PBE+D3(BJ) gives LiAsBr4 (space group R-3m, #166) (remark: without LO-TO splitting) a highest phonon wavenumber at q = 0 (without LO–TO splitting) of 244 1/cm.
SevenNet-l3i5 (machine-learned potential) gives Ba2SrZr3O9 (space group Pmm2, #25) a shear modulus (VRH average) of 79.25 GPa, a Hill-averaged Young's modulus of 200.7 GPa, a Poisson's ratio from the Hill-averaged bulk and shear moduli of 0.266, a longitudinal acoustic velocity (polycrystalline average) of 6.625 km/s, a shear sound speed (polycrystalline) of 3.739 km/s and a Debye temperature from elastic wave velocities of 499.5 K.
PBE predicts that VSiC2 (space group R3m, #160) has a density of states within about 0.2 eV of the Fermi energy of 0.533 states/eV per atom and an average Fermi velocity of 2.555 10⁵ m/s.
PET-OMat-S (machine-learned potential) gives C5SiN8 (space group I-4, #82) a softest optical mode frequency at q = 0 (negative if unstable) of 276.7 1/cm.
PBEsol predicts that Mg2YCP (space group P4mm, #99) has an enthalpy of formation of -0.47 eV/atom.
Experimentally, unstrained GaP (zinc blende, F-43m) has a highest zone-centre phonon of 367 cm⁻¹ (Raman spectroscopy). PBEsol predicts that GaP (gallium phosphide) (space group R-3m, #166) (+1.5% biaxial strain in the (0001) plane, other dimensions held) (remark: without LO-TO splitting) has a highest phonon wavenumber at q = 0 (without LO–TO splitting) of 449 1/cm.
PBE gives a 2D sheet of MoReSe4 (on the lattice of MoReS4) an electron work function of 4.13 eV.
rev-vdW-DF2 predicts that FeBN2 (space group P-6m2) has a lattice constant a of 2.822 Å, a crystallographic density Dx of 3.681 g/cm³ and a nearest-neighbor distance averaged over all atoms of 1.630 Å.
PBE predicts that Co2PtPd (space group Cmmm, #65) (+1% uniaxial strain along [001]) has a lattice constant a of 5.363 Å, a b of 7.411 Å, a c-axis length of 2.707 Å, a crystallographic density Dx of 12.95 g/cm³, a nearest-neighbor distance averaged over all atoms of 2.657 Å and a shortest Pt–X distance (X in the first shell) of 2.657 Å.
r²SCAN gives ordered Cd0.75Hg0.25Se0.75Te0.25 (space group P3m1, #156) a softest optical mode frequency at q = 0 (negative if unstable) of 19.45 1/cm.
PBE predicts that Sn2CSi (space group P3m1, #156) (-1.2% uniaxial strain along [0001]) has a density of states within about 0.2 eV of the Fermi energy of 0.143 states/eV per atom, an elastic strain energy of 1.618 meV per atom and an axial stress under uniaxial loading (tensile positive) of -1.902 GPa.
MACE-MPA-0 (machine-learned potential) predicts that CaCo2ZrO6 (space group R32) (at 3 GPa) has an average volume per atom of 10.3 A^3/atom.
PW91 gives Pb2RuSnO6 (space group I4/m, #87) a net magnetic moment μ of 0.20 μB/atom.
AM05+U gives sinoite (disilicon dinitride oxide) a calculated minimum direct band gap of 4.921 eV.
optB88-vdW gives TaWAs2 (space group Pmm2, #25) (-3.6% biaxial strain in the (100) plane) a softest optical mode frequency at q = 0 (negative if unstable) of 69.51 1/cm.
r²SCAN+rVV10 gives ordered Ta0.5Nb0.5RuCo (space group Imm2, #44) (-1.5% uniaxial strain along [010]) a calculated band-gap energy of 0.00 eV.